{"compound": "rhombohedral CuAlSi2O6", "space_group": "R32", "method": "HSE", "theoretical Eg (direct) [eV]": 3.352}
{"compound": "rhombohedral Cd3Mg2S4Te", "space_group": "R3m", "method": "r²SCAN0", "theoretical Eg (direct) [eV]": 2.343}
{"compound": "rhombohedral CAl4Cl6O", "space_group": "R3m", "method": "RS-DDH", "theoretical Eg (direct) [eV]": 4.431}
{"compound": "zincblende GaSb", "system": "+3.6% shear strain between [001] and [110]", "experiment": "unstrained GaSb (zincblende, F-43m): band gap 0.75 eV (300 K, direct)", "method": "PBE0", "theoretical Eg (direct) [eV]": 1.303, "strain energy [meV atom⁻¹]": 5.372, "shear stress σs [GPa]": 1.679}
{"compound": "rhombohedral Ba2AsPS6", "space_group": "R3", "method": "HSE06+D3(BJ)", "theoretical Eg (direct) [eV]": 2.748, "direction-averaged hole mass mh (harmonic mean) [m_e]": 0.552}
{"compound": "BiSeO", "space_group": "I4/mmm", "system": "+2% uniaxial strain along [001], other dimensions held", "method": "r²SCAN0", "theoretical Eg (direct) [eV]": 2.079}
{"compound": "cubic HfRu2Sn", "space_group": "Fm-3m", "system": "on the lattice of TiRu2Sn", "method": "HSE", "remark": "doubtful", "theoretical Eg (direct) [eV]": 0.467}
{"compound": "monoclinic In2GaAlAs4", "space_group": "Cm", "method": "HSE", "theoretical Eg (direct) [eV]": 0.924}
{"compound": "hexagonal BaCaS2", "space_group": "P63/mmc", "method": "AM05", "theoretical Eg (direct) [eV]": 2.648}
{"compound": "MgGeN2", "space_group": "P3m1", "system": "-1% uniaxial strain along [0001]", "experiment": "MgGeN2 (Pna21): band gap 4.28 eV (film, optical transmittance)", "method": "HSE", "theoretical Eg (direct) [eV]": 1.484}
{"compound": "orthorhombic AsOF", "space_group": "Pna21", "method": "revPBE0", "theoretical Eg (direct) [eV]": 6.469}
{"compound": "tetragonal Mg5Zn2O7", "space_group": "I4/mmm", "system": "at 5 GPa", "method": "AM05", "theoretical Eg (direct) [eV]": 3.705}
{"compound": "trigonal Y2CN2O2", "space_group": "P-3m1", "system": "on the lattice of Lu2CN2O2", "method": "DFT-LDA", "theoretical Eg (direct) [eV]": 3.840}
{"compound": "orthorhombic MgCdZn2S4", "space_group": "Amm2", "method": "GGA-PBEsol", "theoretical Eg (direct) [eV]": 1.822}
{"compound": "cubic TiMnRhGe", "space_group": "F-43m", "method": "SCAN", "theoretical Eg (direct) [eV]": 0.748}
{"compound": "rocksalt CaO", "experiment": "smallest direct gap 6.88 eV (NaCl structure, 2 K, at X)", "method": "CAM-B3LYP", "theoretical Eg (direct) [eV]": 9.013}